Simulation summary

1. Cu₂VTe₂S₂ (Cmm2): r²SCAN+D3(BJ) volume 23.6 Å³ per atom
2. CBrN (Pmmn), at 6 GPa: HSE06+D3 (remark: without LO-TO splitting) top optical phonon 2349 cm⁻¹ [measured: CBrN (Pmmn) at ambient pressure: highest zone-centre phonon = 2190 cm⁻¹ (polycrystal, 78 K, Raman)]